InAlO3, atomically thin sheet by PBE (remark: doubtful) -> electron affinity 7.13 eV
zinc-blende ZnTe, ε_biax = +0.5% in the (001) plane by PBEsol -> volume 27.9 Å³ per atom [experiment: unstrained ZnTe (F-43m): volume = 28.22 Å³/atom (diffraction)]